DFT results

Compound, Space group, Method, E_f [eV atom⁻¹], observed
HgCdTeSe, R3m, r2SCANh, -0.48, -
AlGe2Bi, I-42d, r2SCAN+rVV10, 0.13, -
SmRhSn, P-62m, r2SCAN, -0.94, -
Pd5ZnSe, P4/mmm, r2SCAN, -0.34, -
Sc3Hf2N4, P-3m1, rev-vdW-DF2, -1.85, -
YSn2, Cmmm, r2SCAN, -0.49, "YSn2 (Cmcm): formation enthalpy -194.5 kJ/mol, or -0.6721 eV/atom (direct isoperibol calorimetry)"
Rh6Sn3B2Bi2, P-62m, r2SCAN, -0.11, -
RbScF4, Cmcm, r2SCAN+rVV10, -3.93, -
gallium(II) telluride, R3m, r2SCAN+D4, -0.42, "GaTe (C2/m): formation enthalpy -78.8 kJ/mol, or -0.40835 eV/atom (298 K, calorimetry)"
AlGeSe, R-3m, r2SCAN, -0.59, -
KTbPdO3, C2/m, HSE06, -2.08, -
PrRh2H7, Cmmm, r2SCAN, -0.36, -